Within r2SCAN meta-GGA, Pt2Cu2Ga (space group R-3m) is found to have a heat of formation of -0.09 eV atom⁻¹.
Within SCAN, Ni2CuIn (space group P4/mmm) is found to have an electronic density of states near the Fermi level (within about 0.2 eV) of 0.354 states/eV per atom.
Within DFT (PBEsol), MnCo3Pt2Ni2 (space group P-4m2) (under 4 GPa pressure) is found to have a lattice parameter a of 3.613 angstrom, a unit-cell parameter c of 7.200 angstrom, a ρ_calc of 13.06 g cm⁻³ and a mean nearest-neighbour distance of 2.522 angstrom.
In3AlNAs3 (space group P3m1) (+2.4% biaxial strain in the (0001) plane) was studied in r2SCAN meta-GGA, where its lattice parameter a equals 4.139 angstrom, its unit-cell parameter c equals 13.15 angstrom, its ρ_calc equals 5.195 g cm⁻³, its mean nearest-neighbour distance equals 2.422 angstrom, its distance from In to its farthest first-shell neighbor equals 2.658 angstrom and its lattice strain Δd/d0 of the (0001) planes equals -1.388 %.
BeHg6Te7 (space group R3) was studied in PET-OMAD-S (machine-learned potential), where its V/N equals 32.4 Å3/atom.
Within HSE06 hybrid DFT, iron monoaluminide (space group Pm-3m) (uniaxially strained by +2% along [110], zero transverse strain) is found to have a calculated VBM–CBM gap of 0.00 eV. In experiments on unstrained FeAl (Pm-3m), the band gap is 0 eV (metallic, no gap).
Y3Si7 (space group Cmmm) was studied in DFT (PBEsol), where its electronic density of states near the Fermi level (within about 0.2 eV) equals 0.332 states/eV per atom.
Within r2SCAN meta-GGA, ScGaNb2O8 (space group P-1) (+4.5% biaxial strain in the (010) plane, other dimensions held) is found to have a harmonic mean of the directional hole effective masses of 2.113 m₀, a strain energy per atom of 60.71 meV per atom and a ⟨σ∥⟩ (tension positive) of 18.02 GPa.
Hg3ZnS2Se2 (space group Cmm2) was studied in TM (remark: doubtful: it includes the strain energy of another functional's geometry), where its heat of formation equals -0.25 eV atom⁻¹.
Within DFT (PBEsol), MgZr2ScRu2 (space group I4/mmm) is found to have an electronic density of states near the Fermi level (within about 0.4 eV) of 0.645 states/eV per atom and a total-energy difference E − E(ordered I4mm) of -12.25 meV per atom.
Within WC, Ag2BiGaS4 (space group I-42m) is found to have an electron band mass of 0.62 m₀.
Within PET-OMat-S (machine-learned potential), InAuAs2 (space group C2/m) (+0.8% isotropic strain within the (001) plane) is found to have a V/N of 23.4 Å3/atom.
Within SCAN, CaInF6 (space group Fm-3m) (+3% biaxial strain in the (001) plane) (remark: doubtful: the average over energy may be far from the value at the Fermi level itself, and can even change the other way) is found to have an electronic density of states near the Fermi level (within about 0.2 eV) of 1.820 states/eV per atom.
CuMoSe4 (space group P1) (P1 configuration, 67% heteroatomic pairs) was studied in DFT-LDA (remark: doubtful: it includes the strain energy of another functional's geometry), where its heat of formation equals -0.18 eV atom⁻¹.
Within MACE-MPA-0 (machine-learned potential), InAl3AsSb3 (space group Pmm2) is found to have a V/N of 29.4 Å3/atom.
CoCr2Se4 (space group C2/m) (-1.5% isotropic strain within the (001) plane) was studied in DFT (PBEsol), where its distance from Se to its farthest first-shell neighbor equals 2.550 angstrom and its lattice strain Δd/d0 of the (001) planes equals 0.219 %.
Within HSE06+D3, C2H8ClN5O (space group P-1) (under 2 GPa pressure) is found to have a calculated VBM–CBM gap of 5.75 eV.
Mg4ScAlO7 (space group P63/mmc) was studied in rSCAN, where its calculated minimum vertical band gap equals 4.270 eV.
Within optB88-vdW, ScCu3O6 (space group Cmmm) (uniaxially strained by -1% along [010]) is found to have an electronic density of states near the Fermi level (within about 0.2 eV) of 0.672 states/eV per atom.
Within r²SCAN+D3(BJ), C2N2O6S2 (space group C2/c) (under 1.5 GPa pressure) is found to have a distance from N to its farthest first-shell neighbor of 1.279 angstrom and a volume strain εV of -7.592 %.
Si2Se3 (space group P-31m) (on the lattice of Si2Te3) was studied in r²SCAN+rVV10, where its electronic density of states near the Fermi level (within about 0.2 eV) equals 0.525 states/eV per atom.
CV2 (space group Pbcn) (at 2.5 GPa) was studied in MACE-MPA-0 (machine-learned potential), where its V/N equals 10.8 Å3/atom. In the lab, CV2 (Pbcn) at ambient pressure shows a volume of 10.99 Å³/atom (diffraction).
Within HSE06 hybrid DFT, Ag2Si3 (space group P-3m1) is found to have a calculated VBM–CBM gap of 0.00 eV.
L12 TiPd3 (space group Pm-3m) was studied in BLYP, where its electronic density of states near the Fermi level (within about 0.2 eV) equals 0.780 states/eV per atom, its mean magnitude of the group velocity on the Fermi surface equals 1.879 10⁵ m/s, its modulus of rigidity (Hill average) equals 71.00 GPa, its isotropic Young's modulus in the Voigt–Reuss–Hill (VRH) scheme equals 184.7 GPa, its second-order elastic constant C11 equals 226.0 GPa and its second-order elastic constant C12 equals 118.5 GPa.
Within DFT-LDA, dicobalt phosphide (space group Fm-3m) is found to have a bulk modulus B0 of 261 GPa.
Within mTASK, CsCl-type PdIn (+3% isotropic strain within the (111) plane) is found to have an electronic density of states near the Fermi level (within about 0.2 eV) of 0.322 states/eV per atom.
NpSn3 (space group Pm-3m) (+4.5% (001) biaxial strain, out-of-plane dimension fixed) was studied in HSE06 hybrid DFT, where its electronic density of states near the Fermi level (within about 0.4 eV) equals 0.514 states/eV per atom and its maximum atom-resolved spin moment equals 3.960 μB. In the lab, unstrained NpSn3 (AuCu3 type, Pm-3m) shows an ordered moment of 0.29 μB (for Np, from Mössbauer effect, not neutrons).
Within r2SCAN meta-GGA, BeCdSi2As4 (space group I-4) is found to have a heat of formation of -0.21 eV atom⁻¹.
Within r2SCAN meta-GGA, Pd4Ag5 (space group C2/m) (+0.75% isotropic strain within the (001) plane) is found to have a distance from Ag to its farthest first-shell neighbor of 2.867 angstrom and a lattice strain Δd/d0 of the (001) planes of -0.883 %.
ScTiTaO6 (space group P-31c) was studied in DFT (PBEsol), where its second-order elastic constant C13 equals 116.5 GPa, its second-order elastic constant C33 equals 214.7 GPa, its second-order elastic constant C44 equals 93.94 GPa, its ν (Hill average) equals 0.286, its speed of sound (longitudinal, polycrystalline) equals 7.117 km s⁻¹ and its shear sound speed (polycrystalline) equals 3.895 km s⁻¹.
Within DFT (PBEsol), BaCeCo2O6 (space group P4/mmm) (under 2 GPa pressure) is found to have an electronic density of states near the Fermi level (within about 0.2 eV) of 0.800 states/eV per atom and a spin polarization near EF of -65.65 %.
Zr3VO (space group Cmcm) (moments aligned ferromagnetically) was studied in N12, where its electronic density of states near the Fermi level (within about 0.2 eV) equals 1.041 states/eV per atom, its spin polarization near EF equals -10.94 % and its maximum atom-resolved spin moment equals 1.324 μB.